Simulation summary

Compound, Symmetry, Case, Functional, Remark, Result, measured
ZrScRu₂Co₄C₂, "I4/mmm, tetragonal", -, MACE-MPA-0 (machine-learned potential), -, bulk elastic modulus 182 GPa, -
AgInCl4, I-4, at 6 GPa, DFT-LDA, doubtful: it relaxed to a cell whose proportions differ from the given one's by over 8%, wavenumber of the lowest-lying optical phonon at the Brillouin zone centre (negative if imaginary) 37.21 1/cm, -
TiPS, P4/nmm, on the lattice of ZrPS, DFT (r2SCAN), -, nearest-neighbor distance averaged over all atoms 2.620 Å; average distance from the Ti site to its 9 nearest neighbors 2.714 Å, -
In₃N₂As, "P6₃mc, hexagonal", -, DFT-LDA, -, mean atomic volume 18.6 Å³/atom, -
AuB₃, "P6̄m2, hexagonal", -, DFT-LDA, -, average DOS within approximately ±0.2 eV of the Fermi level 0.049 states/eV per atom, -
Ba₄BiAs₃O₁₀, "P1, triclinic", lattice fixed to that of Ba₄BiSb₃O₁₀, LMBJ, -, theoretical band gap 3.26 eV, -
GaAlSb2, P2/m, -, DFT (PBEsol), -, mean atomic volume 29.4 Å³/atom, -
BaCaLaNbO₆, "I4̄, tetragonal", -, DFT (r2SCAN), -, formation enthalpy -3.24 eV atom⁻¹, -
SrMg₆Ga₂, "P4/mmm, tetragonal", -, PET-OMat-S (machine-learned potential), -, formation enthalpy -0.18 eV atom⁻¹, -
Al₃P₂As, "P3m1, trigonal", -, DFT-LDA, -, theoretical band gap 1.25 eV, -
Ti4Ta4CrMo, P-1, -, MACE-MPA-0 (machine-learned potential), -, transverse sound velocity vt of the polycrystalline aggregate 2.075 km/s; θD from the mean sound velocity 272.1 K, -
PbCd₃Zn₂Se₆, "Cm, monoclinic", -, hybrid DFT (HSE06), -, me* 0.29 m_0, -
magnesium orthosilicate, "P3̄m1, trigonal", -, LAK, -, theoretical minimum direct energy gap 5.791 eV, "Mg2SiO4 (forsterite, Pnma): band gap 8.8 eV"
Cs₄Zn₂SnSi, "Amm2, orthorhombic", -, DFT-LDA, -, mean atomic volume 37.1 Å³/atom, -
Mg2InGa3O8, R-3m, -, DFT (r2SCAN), without LO-TO splitting, maximum zone-center phonon frequency (no LO-TO splitting) 672 1/cm, -
PbCd₂ZnSe₄, "Pm, monoclinic", -1.2% (001) biaxial strain, DFT (PBEsol), -, mean atomic volume 27.2 Å³/atom, -
InAuO₂, "P6₃/mmc, hexagonal", -, hybrid DFT (HSE06), -, mass per unit volume 9.679 g/cc; cell length a 3.327 Å; average distance from the In site to its 6 nearest neighbors 2.181 Å, -
Fe₉ZnCd₂, "Cmmm, orthorhombic", -, DFT (r2SCAN), -, average DOS within approximately ±0.4 eV of the Fermi level 0.914 states/eV per atom; spin polarisation of the electronic states near the Fermi level -72.08 %; largest atomic spin magnetic moment 2.761 Bohr magnetons, -
Na₂Ga₂O₂SSe, "Pm, monoclinic", +1% (001) biaxial strain, hybrid DFT (HSE06), -, theoretical minimum direct energy gap 3.588 eV, -
TiTa4, R-3m, -, DFT-LDA, -, average DOS within approximately ±0.2 eV of the Fermi level 1.498 states/eV per atom, -
Sr₂RuInO₆, "Fm3̄m, cubic", lattice fixed to that of Sr₂RuAlO₆, DFT (PBEsol), without LO-TO splitting, maximum zone-center phonon frequency (no LO-TO splitting) 1018 1/cm, -
C2Br4S2, P21/c, -, rVV10, -, "mass per unit volume 3.452 g/cc; nearest-neighbor distance averaged over all atoms 1.911 Å; cell length a 7.744 Å; lattice parameter b 6.401 Å; c 8.064 Å; ∠(a, c) of the conventional cell 101.1 deg", -
NaIH₆, "R3̄m, rhombohedral", -, r2SCAN0+SOC, -, mean atomic volume 18.6 Å³/atom, -
ordered Cd₀.₂₅Zn₀.₇₅O, "P4̄3m, cubic", lattice fixed to that of MgZn₃O₄, hybrid DFT (HSE06), -, theoretical minimum direct energy gap 2.018 eV, "Cd0.25Zn0.75O (alloy, P63mc): band gap 2.46 eV (film, near-band-edge luminescence)"
TlInSeI₆, "I4̄, tetragonal", -, DFT (PBEsol), -, orientationally averaged effective hole mass (harmonic average) 0.575 m_0; c11 36.35 GPa; c12 10.47 GPa; c13 13.08 GPa; c33 35.49 GPa, -
Sc6O, P-31m, -4.5% uniaxial strain along [0001], optB88-vdW, -, average DOS within approximately ±0.2 eV of the Fermi level 1.381 states/eV per atom; E(ε) − E(0) 15.00 meV/atom; uniaxial stress (tension positive) -5.261 GPa, -
PbMgSnSe₃, "Imm2, orthorhombic", -, hybrid DFT (HSE06), -, theoretical band gap 0.76 eV, -
LiLa₂AgO₂Se₂, "P4̄m2, tetragonal", -, HSE06+BSE, -, BSE refractive index at 589 nm 2.692, -
TiNbCo₄Al₂, "Pmm2, orthorhombic", -, DFT (r2SCAN), -, mean atomic volume 12.7 Å³/atom, -
TiW₂RuN₄, "P3̄m1, trigonal", -, DFT (PBEsol), doubtful: the cell is unstable against strain in DFT, c11 593.7 GPa; c12 229.7 GPa; c13 196.6 GPa; c33 677.5 GPa; c44 -513.8 GPa, -
GaAl₂Sb₃, "C222₁, orthorhombic", -, GW (G0W0 from PBE), -, theoretical band gap 1.41 eV, -
Al₄BP₄Sb, "R3m, rhombohedral", at 3 GPa, SevenNet-l3i5 (machine-learned potential), -, wavenumber of the lowest-lying optical phonon at the Brillouin zone centre (negative if imaginary) 49.22 1/cm, -